Simulation summary

We ran r²SCAN on trigonal C6Nb7Sb2 (No. 164) and found that its cell volume per atom is 14.2 Å³ per atom.

When Mn2PtB2 (Cmmm) (no spin) is calculated with r²SCAN, the cell volume per atom is 9.4 Å³ per atom.

We ran r²SCAN on orthorhombic BaO3Zn2 (No. 71) and found that its cell volume per atom is 13.3 Å³ per atom.

When triclinic Cd6GdHg4LiSe6Te6 (No. 1) is calculated with r²SCAN+rVV10, the cell volume per atom is 31.5 Å³ per atom.

We ran r²SCAN on orthorhombic HfK3Lu3NO7Rb (No. 31) and found that its cell volume per atom is 15.3 Å³ per atom.

We ran r²SCAN on SnIrBr5 (P21/c) (no spin) and found that its cell volume per atom is 34.7 Å³ per atom.

When trigonal C6N2Sn2Ti7V2 (No. 164) is calculated with r²SCAN, the cell volume per atom is 11.5 Å³ per atom.

When monoclinic F2OSn (No. 15) is calculated with r²SCAN+rVV10, the cell volume per atom is 13.1 Å³ per atom.

When trigonal Hf2N7Sc6 (No. 164) is calculated with r²SCAN, the cell volume per atom is 12.2 Å³ per atom.

We ran r²SCAN on Be5TiN4 (P63/mmc) and found that its cell volume per atom is 7.2 Å³ per atom.

We ran r²SCAN on rhombohedral As2Ca3Ga2S2 (No. 166) and found that its cell volume per atom is 23.0 Å³ per atom.

When trigonal HgMo2Se4 (No. 164) is calculated with r²SCAN, the cell volume per atom is 22.7 Å³ per atom.

We ran r²SCAN+rVV10 on trigonal Mn2O6Sn (No. 162) and found that its cell volume per atom is 9.9 Å³ per atom.

When triclinic ClF2Ga (No. 2) is calculated with HSE06+D3, the cell volume per atom is 17.9 Å³ per atom.

We ran r²SCAN+D4 on tetragonal STa4 (No. 129) and found that its cell volume per atom is 17.6 Å³ per atom.

We ran GGA-PBEsol on hexagonal C2Tl2Zr3 (No. 194) and found that its cell volume per atom is 17.9 Å³ per atom.

When Zn4Be3Ge3O12S (P-43n) is calculated with r²SCAN, the cell volume per atom is 12.2 Å³ per atom.

When Ca5V3O13 (P-1) is calculated with r²SCAN+U, the cell volume per atom is 13.6 Å³ per atom.

When cubic Mg2NiPt (No. 225) is calculated with r²SCAN, the cell volume per atom is 14.7 Å³ per atom.

When tetragonal Nb2S2Ta3Ti2 (No. 139) is calculated with r²SCAN, the cell volume per atom is 17.4 Å³ per atom.

We ran r²SCAN+U on Zn2FeAl3O8 (R-3m) and found that its cell volume per atom is 9.8 Å³ per atom.

When tetragonal Br5Cs3Zn (No. 140) is calculated with r²SCAN, the cell volume per atom is 39.6 Å³ per atom.

When cubic IrSn2 (No. 229) is calculated with r²SCAN, the cell volume per atom is 20.5 Å³ per atom. As measured, IrSn2 (Fm-3m) has a volume of 21.22 Å³/atom (diffraction).

When rhombohedral LiPd2ScTe2 (No. 166) is calculated with r²SCAN+rVV10, the cell volume per atom is 20.9 Å³ per atom.